DFT results

GGA-PBEsol gives Na2CdSTe (space group P3m1) (+2.25% shear strain between [1-100] and [0001]) (remark: without LO-TO splitting) a top zone-centre optical mode of 252 1/cm.
r²SCAN gives cubic Cu3N (-1.5% uniaxial strain along [111]) (remark: without LO-TO splitting) a top zone-centre optical mode of 673 1/cm. Experimentally, Cu3N (cubic anti-ReO3, Pm-3m) has a highest zone-centre phonon of 629.1 cm⁻¹ (film, FTIR reflectivity and transmissivity).
HSE gives KTlSn2Br6 (space group R3) (remark: without LO-TO splitting) a top zone-centre optical mode of 178 1/cm.
GGA-PBEsol gives KInTe2 (space group I-4m2) (remark: without LO-TO splitting) a top zone-centre optical mode of 185 1/cm.
GGA-PBEsol predicts that K2RbYI6 (space group R3) (remark: without LO-TO splitting) has a top zone-centre optical mode of 159 1/cm.
HSE predicts that Rb2GaF5 (space group P4/mmm) (remark: without LO-TO splitting) has a top zone-centre optical mode of 514 1/cm.
HSEsol predicts that Ta2NbWRu2 (space group Cmmm) (at 20 GPa) (remark: without LO-TO splitting) has a top zone-centre optical mode of 282 1/cm.
SevenNet-0 (machine-learned potential) predicts that Hf2RuSi2 (space group Immm) (remark: without LO-TO splitting) has a top zone-centre optical mode of 396 1/cm.